Calculated properties

According to DFT-PBEsol, CsLaS2 in R3m, no. 160 has an atomic volume of 31.6 Å^3/atom.

According to DFT-r2SCAN, Lu4SnC2P in P-6m2, no. 187 has an atomic volume of 19.3 Å^3/atom.

Experimentally, ZrNi2Sn (Fm-3m) has a volume of 15.45 Å³/atom (diffraction). According to DFT-r2SCAN, ZrNi2Sn in P63/mmc, no. 194 has an atomic volume of 15.8 Å^3/atom.

At the DFT (LDA) level, Hf2SnSe6 in P-3m1 (+0.5% biaxial strain in the (0001) plane) shows an atomic volume of 24.0 Å^3/atom.

At the EAM (force field) level, MgTi5 in P-6m2 (at 5 GPa) shows an atomic volume of 17.7 Å^3/atom.

Experiment gives YVO4 (I41/amd) a volume of 13.28 Å³/atom (diffraction). At the DFT-r2SCAN level, scheelite-type YVO4 in I41/a shows an atomic volume of 11.8 Å^3/atom.

Experiment gives unstrained ZrO (Fm-3m) a volume of 12.33 Å³/atom (diffraction). According to DFT-PBEsol, hexagonal zirconium monoxide (+0.8% [1-100] uniaxial strain) has an atomic volume of 12.6 Å^3/atom.

At the HSE06+D3(BJ) level, GaSbSe in Pm, no. 6 shows an atomic volume of 27.6 Å^3/atom.

According to MS1, PNO in P32, no. 145 has an atomic volume of 11.3 Å^3/atom.

Experiment gives ZrO2 (Fm-3m) a volume of 10.99 Å³/atom (diffraction). According to mBEEF, cubic zirconia in Fm-3m, no. 225 has an atomic volume of 11.0 Å^3/atom.

At the PET-OMat-S (machine-learned potential) level, Co3PtMn4 in Im-3m, no. 229 shows an atomic volume of 12.6 Å^3/atom.

According to rVV10, ordered TiS0.5Se1.5 in P-3m1, no. 164 has an atomic volume of 21.8 Å^3/atom.

At the DFT (LDA) level, ordered Cd0.25Zn0.75Se0.75Te0.25 in Pmm2, no. 25 (+2.4% [010] uniaxial strain) shows an atomic volume of 24.7 Å^3/atom.

At the rVV10 level, SnPtS2TeSe in C2/m, no. 12 shows an atomic volume of 24.6 Å^3/atom.

At the AM05 level, W5AlN6 in P3m1, no. 156 shows an atomic volume of 11.3 Å^3/atom.

According to HSE06+D3(BJ), ZnAsS3 in C2/m has an atomic volume of 19.9 Å^3/atom.

When MnCo2Si (Fm-3m) is measured, the volume is 11.09 Å³/atom (diffraction). At the DFT-PBEsol level, Heusler MnCo2Si shows an atomic volume of 10.7 Å^3/atom.

According to DFT (LDA), CrAg3Se4 in P-43m, no. 215 (remark: doubtful) has an atomic volume of 26.8 Å^3/atom.

According to SevenNet-0 (machine-learned potential), Ag2ZnPbSe4 in I-4, no. 82 has an atomic volume of 28.1 Å^3/atom.

At the PET-OMat-S (machine-learned potential) level, B7N4As3 in I-4m2, no. 119 shows an atomic volume of 9.0 Å^3/atom.

At the PET-MAD-S 1.6 (machine-learned potential) level, ordered InP0.25As0.25Sb0.5 in Amm2, no. 38 shows an atomic volume of 30.8 Å^3/atom.

At the PET-OMat-S (machine-learned potential) level, LiTaPtZn in F-43m, no. 216 shows an atomic volume of 14.7 Å^3/atom.

According to CAM-B3LYP+SOC, ordered Mg0.25Hg0.75S0.5Se0.5 in R3m, no. 160 has an atomic volume of 26.8 Å^3/atom.

According to DFT-r2SCAN, Sc4BiAs2Te in Cmmm has an atomic volume of 23.4 Å^3/atom.

At the DFT-HSE06 level, LiNbO3-type ZnPbO3 in R3c shows an atomic volume of 12.2 Å^3/atom.

In experiments on unstrained MnO (Fm-3m), the volume is 10.97 Å³/atom (diffraction). According to DFT-HSE06, manganese(II) oxide (MnO) in Cmc21, no. 36 (-1% (001) biaxial strain) has an atomic volume of 13.1 Å^3/atom.

According to DFT-r2SCAN, MoVP in P-62m, no. 189 has an atomic volume of 13.2 Å^3/atom.

In experiments on unstrained ScS (Fm-3m), the volume is 17.23 Å³/atom (diffraction). According to DFT (LDA), rock salt scandium monosulfide in Fm-3m, no. 225 (+2.4% [110] uniaxial strain) has an atomic volume of 16.7 Å^3/atom.

According to r2SCAN+rVV10, Pt7Ni2 in P-31m, no. 162 (pressurized to 7.5 GPa) has an atomic volume of 14.0 Å^3/atom.

At the r2SCAN0 level, Cd3HgS3Se in Amm2 shows an atomic volume of 26.0 Å^3/atom.

In experiments on unstrained PbO2 (Pbcn), the volume is 13.49 Å³/atom (diffraction). According to DFT (LDA), α-lead dioxide (-0.5% [100] uniaxial strain) has an atomic volume of 13.3 Å^3/atom.

According to DFT-r2SCAN, La2NiPtBi2 in P-4m2, no. 115 has an atomic volume of 26.6 Å^3/atom.